When Pd3NiS4 (space group P42/m) is calculated with DFT-r2SCAN, the theoretical largest spacing between adjacent energy levels near the Fermi level is 0.257 eV and the theoretical ε(lowest unoccupied) − ε(highest occupied) is 0.257 eV.
We ran DFT-HSE06 on Se substituting for Cl (site 1 of 2) in Na2CaGeCl6 (space group R3) (1 in 24) and found that its theoretical largest spacing between adjacent energy levels near the Fermi level is 3.011 eV, its theoretical ε(lowest unoccupied) − ε(highest occupied) is 1.207 eV, its total magnetic moment per cell is 1 μ_B and its maximum atom-resolved spin moment is 0.260 μ_B.
We ran DFT-HSE06 on SnBe2GeAs4 (space group I-4) and found that its theoretical largest spacing between adjacent energy levels near the Fermi level is 1.323 eV and its theoretical ε(lowest unoccupied) − ε(highest occupied) is 1.323 eV.
We ran HSEsol on manganese incorporated on the cadmium sublattice (MnCd) in stannite SnCdCu2Te4 (1/4 substitution) (remark: doubtful) and found that its theoretical largest spacing between adjacent energy levels near the Fermi level is 0.687 eV.
When Cd substituting for Al in MgAl2O4 (space group Cmcm) (1 in 20) is calculated with DFT-PBEsol, the theoretical largest spacing between adjacent energy levels near the Fermi level is 4.480 eV and the theoretical ε(lowest unoccupied) − ε(highest occupied) is 0.176 eV.
We ran r2SCANh on neutral antisite aluminum on the indium sublattice (AlIn) (next to 4 Sb) in Al3In3P2Sb4 (space group P1) (calculated in a cell of 24 atoms) and found that its theoretical largest spacing between adjacent energy levels near the Fermi level is 0.962 eV and its theoretical ε(lowest unoccupied) − ε(highest occupied) is 0.962 eV.
We ran DFT-HSE06 on N substituting for O (site 1 of 3) in SrCaAl4O8 (space group Imm2) (1 in 24) (remark: doubtful) and found that its theoretical largest spacing between adjacent energy levels near the Fermi level is 3.133 eV.
We ran GW (G₀W₀@r2SCAN) on beta-Li3PO4 (space group Pmn21) and found that its theoretical largest spacing between adjacent energy levels near the Fermi level is 9.202 eV and its theoretical ε(lowest unoccupied) − ε(highest occupied) is 9.202 eV. In the lab, Li3PO4 (γ, Pnma) shows a band gap of 8.0 eV (single crystal).
We ran DFT-r2SCAN on Sn substituting for Pb in Pb2AlNbO6 (space group Fm-3m) (1 in 8) (remark: doubtful: the cell isn't fully relaxed) and found that its theoretical largest spacing between adjacent energy levels near the Fermi level is 2.337 eV and its theoretical ε(lowest unoccupied) − ε(highest occupied) is 2.337 eV.
We ran DFT-HSE06 on silicon incorporated on the nitrogen sublattice (SiN) (next to 1 Al, 2 Ga and 1 In) in AlGaInN3 (space group Cc) (dopant: Si, 4.17%) and found that its theoretical largest spacing between adjacent energy levels near the Fermi level is 0.901 eV, its theoretical ε(lowest unoccupied) − ε(highest occupied) is 0.901 eV, its total magnetic moment per cell is 1 μ_B and its maximum atom-resolved spin moment is 0.255 μ_B.
We ran DFT-PBEsol on palladium incorporated on the silver sublattice (PdAg) in chalcopyrite AlAgSe2 (1/10 substitution) (remark: doubtful) and found that its theoretical largest spacing between adjacent energy levels near the Fermi level is 0.415 eV. Experiment gives undoped AlAgSe2 (I-42d) a band gap of 2.55 eV.
We ran SG4 on TlScK2I6 (space group R3) and found that its theoretical largest spacing between adjacent energy levels near the Fermi level is 2.179 eV and its theoretical ε(lowest unoccupied) − ε(highest occupied) is 2.179 eV.
We ran DFT-HSE06 on the neutral tellurium self-interstitial (Te_i) in Sn2Ge3Te5 (space group Cm) (calculated in a cell of 40 atoms) and found that its theoretical largest spacing between adjacent energy levels near the Fermi level is 0.334 eV and its theoretical ε(lowest unoccupied) − ε(highest occupied) is 0.334 eV.
We ran optB88-vdW on Mg3HgZn2Te6 (space group P3m1) and found that its theoretical largest spacing between adjacent energy levels near the Fermi level is 0.607 eV and its theoretical ε(lowest unoccupied) − ε(highest occupied) is 0.607 eV.
When cesium incorporated on the barium sublattice (CsBa) (12-fold site) in Nb2SrBa3O9 (space group P-3m1) (1/9 substitution) is calculated with DFT-HSE06, the theoretical largest spacing between adjacent energy levels near the Fermi level is 3.854 eV, the total magnetic moment per cell is 1 μ_B and the maximum atom-resolved spin moment is 0.157 μ_B.
We ran HSE03 on Te substituting for S (site 2 of 4) in MgZn7S4Se4 (space group Cm) (1 in 8) and found that its theoretical largest spacing between adjacent energy levels near the Fermi level is 2.412 eV and its theoretical ε(lowest unoccupied) − ε(highest occupied) is 2.412 eV.
When rubidium incorporated on the strontium sublattice (RbSr) in TaCrSr2O6 (space group I4/m) (1/8 substitution) is calculated with HSEsol (remark: not the ground state), the theoretical largest spacing between adjacent energy levels near the Fermi level is 3.189 eV, the theoretical ε(lowest unoccupied) − ε(highest occupied) is 0.000 eV, the total magnetic moment per cell is 11 μ_B and the maximum atom-resolved spin moment is 2.399 μ_B.
When copper incorporated on the vanadium sublattice (Cu_V) in V2Mg3O8 (space group Cmce) (1/4 substitution) is calculated with CAM-B3LYP, the theoretical largest spacing between adjacent energy levels near the Fermi level is 5.509 eV, the theoretical ε(lowest unoccupied) − ε(highest occupied) is 5.509 eV, the total magnetic moment per cell is 4 μ_B and the maximum atom-resolved spin moment is 0.966 μ_B. When undoped V2Mg3O8 (Cmce) is measured, the optical gap is 3.85 eV (fundamental absorption boundary, optical absorption).
When gallium incorporated on the tin sublattice (GaSn) (site 1 of 2) in Sn3Ca2O8 (space group C2/m) (1/6 substitution) is calculated with DD-PBE0, the theoretical largest spacing between adjacent energy levels near the Fermi level is 3.737 eV, the theoretical ε(lowest unoccupied) − ε(highest occupied) is 1.244 eV, the total magnetic moment per cell is 1 μ_B and the maximum atom-resolved spin moment is 0.236 μ_B.
We ran DFT-HSE06 on rhenium incorporated on the copper sublattice (ReCu) (site 1 of 2) in Cu3PSe4 (space group Pmn21) (1/12 substitution) and found that its theoretical largest spacing between adjacent energy levels near the Fermi level is 0.479 eV and its theoretical ε(lowest unoccupied) − ε(highest occupied) is 0.479 eV. When undoped Cu3PSe4 (Pmn21) is measured, the band gap is 1.35 eV (optical band gap).
When orthorhombic GeSe is calculated with DFT-HSE06, the theoretical largest spacing between adjacent energy levels near the Fermi level is 1.350 eV and the theoretical ε(lowest unoccupied) − ε(highest occupied) is 1.350 eV. Experimentally, GeSe (Pnma) has a band gap of 1.1 eV (orthorhombic, indirect).
We ran DFT (LDA) on lead incorporated on the thallium sublattice (PbTl) (site 2 of 2) in InTl2YBr6 (space group R3) (1/6 substitution) and found that its theoretical largest spacing between adjacent energy levels near the Fermi level is 1.740 eV and its theoretical ε(lowest unoccupied) − ε(highest occupied) is 0.180 eV.
When silver incorporated on the vanadium sublattice (Ag_V) in VYO4 (space group C2/c) (1/4 substitution) is calculated with TASK, the theoretical largest spacing between adjacent energy levels near the Fermi level is 1.520 eV and the theoretical ε(lowest unoccupied) − ε(highest occupied) is 0.604 eV. When undoped VYO4 (I41/amd) is measured, the optical gap is 4.0 eV (approximate absorption edge).
We ran DFT-HSE06 on a neutral zinc monovacancy (VZn) in ZnLaSbO (space group R-3m) (calculated in a cell of 32 atoms) and found that its theoretical largest spacing between adjacent energy levels near the Fermi level is 0.666 eV and its theoretical ε(lowest unoccupied) − ε(highest occupied) is 0.000 eV.